Crystal	Space group	Case	Theory	Calculated bandgap energy [eV]	measured
MgPt5P	P4/mmm	-	vdW-DF-C09	0.00	-
AgAlTe2	R-3m	on the lattice of InAlTe2	HSE12s	0.00	unstrained AgAlTe2 (I-42d): band gap 2.27 eV (300 K, room-temperature measurement quoted from Tell et al.)